DFT results

## AlN (P6$_{3}$/mmc, #194), +1.5% [11$\bar{2}$0] uniaxial strain
GGA-PBEsol results
lowest zone-centre optic mode frequency (negative when imaginary): 170.3 cm⁻¹

## rhombohedral perovskite BiAlO$_{3}$, -2.4% [0001] uniaxial strain
PET-MAD-S 1.6 (machine-learned potential) results
energy difference ΔE with respect to the unstrained lattice: 4.821 meV/atom
uniaxial tensile stress (negative in compression): -5.889 GPa

## ScLuTi$_{2}$O$_{6}$ (P$\bar{3}$m1, #164), +2.4% biaxial strain parallel to (10$\bar{1}$0)
SevenNet-l3i5 (machine-learned potential) results
mean atomic volume: 12.3 Å³/atom

## Al4N3P (Pm), +1.5% biaxial strain in the (001) plane
GGA-PBE results
a-axis length: 5.407 Å
b: 3.349 Å
lattice parameter c: 5.732 Å
crystal density: 2.894 g/cm^3
average nearest-neighbor distance: 1.972 Å
min. N–1NN distance: 1.877 Å

## wurtzite BP (P63mc), +1% biaxial strain in the (0001) plane
PET-OMat-S (machine-learned potential) results
energy difference ΔE with respect to the unstrained lattice: 3.192 meV/atom
half-trace of the in-plane stress tensor (compression negative): 4.284 GPa

## Rh3Pd2Ni2 (R3m)
MACE-MPA-0 (machine-learned potential) results
mean atomic volume: 13.7 Å³/atom

## Al$_{2}$NP (P3m1, #156), 20 GPa
PBE+D3(BJ) results
remark: without LO-TO splitting
ω$_{max}$(Γ): 817 cm⁻¹

## BAlN2 (P-4m2)
GGA-PBEsol results
mean atomic volume: 8.1 Å³/atom

## CoPdGe (P-62m)
SevenNet-l3i5 (machine-learned potential) results
lowest zone-centre optic mode frequency (negative when imaginary): 69.95 cm⁻¹

## ordered Si$_{0.0625}$Ge$_{0.9375}$ (P3m1, #156), -1% biaxial strain parallel to (0001)
GGA-PBEsol results
mean atomic volume: 22.4 Å³/atom

## tetragonal BaTiO$_{3}$ (P4mm, #99)
GGA-PBE results
mean atomic volume: 13.4 Å³/atom
observed: volume = 12.85 Å³/atom (diffraction)

## Bi$_{6}$SSe$_{2}$Te$_{6}$, freestanding sheet
HSE06 hybrid DFT results
calculated bandgap: 1.50 eV

## NaNbO$_{2}$ (P6$_{3}$/mmc, #194)
PET-OMAD-S (machine-learned potential) results
K$_{0}$: 148 GPa

## CaPbHf$_{2}$O$_{6}$ (P4/mmm, #123)
GGA-PBEsol results
isotropic shear modulus μ (Hill approximation): 83.53 GPa
E$_{Hill}$: 216.8 GPa
elastic stiffness coefficient c$_{11}$: 371.5 GPa
elastic stiffness coefficient c$_{12}$: 82.44 GPa
elastic stiffness coefficient c$_{13}$: 82.47 GPa

## NiZnSn8 (C222), +1.5% biaxial strain in the (100) plane, other dimensions held
GGA-PBE results
electronic DOS in a window of about ±0.2 eV centered on the Fermi energy: 0.508 states/eV per atom
energy difference ΔE with respect to the unstrained lattice: 3.742 meV/atom
half-trace of the in-plane stress tensor (compression negative): 1.548 GPa

## ordered Zn$_{0.75}$Hg$_{0.25}$S$_{0.25}$Te$_{0.75}$ (P3m1, #156)
PET-OMat-S (machine-learned potential) results
elastic stiffness coefficient c$_{44}$: 16.64 GPa

## Zn2Al2O5 (P63/mmc)
GGA-PBE results
crystal density: 4.626 g/cm^3
average nearest-neighbor distance: 1.937 Å
a-axis length: 3.116 Å
lattice parameter c: 22.60 Å
mean radius of the first coordination shell around the aluminum site: 1.947 Å

## YScTa$_{2}$O$_{8}$ (C2, #5)
DFT-LDA results
formation enthalpy: -3.61 eV atom⁻¹

## TiTaNi4 (F-43m)
GGA-PBE results
formation enthalpy: -0.30 eV atom⁻¹

## C, freestanding sheet, +4.8% in-plane uniaxial strain perpendicular to the shortest lattice vector, other dimensions fixed
GGA-PBE results
remark: doubtful
work function φ: 4.42 eV

## ScTaO4 (P-4m2)
GGA-PBE results
calculated bandgap: 2.57 eV

## TiS$_{2}$ (P$\bar{3}$m1, #164)
DFT-LDA results
K$_{0}$: 52 GPa
observed: bulk modulus = 45.9 GPa

## Mo (Im-3m)
GGA-PBEsol results
mean atomic volume: 15.3 Å³/atom
observed: volume = 15.59 Å³/atom (diffraction)

## ordered GeS$_{0.5}$Se$_{0.25}$Te$_{0.25}$ (Pm, #6), +1% biaxial strain parallel to (001)
GLLB-SC results
harmonic mean of the directional hole effective masses: 0.824 m_0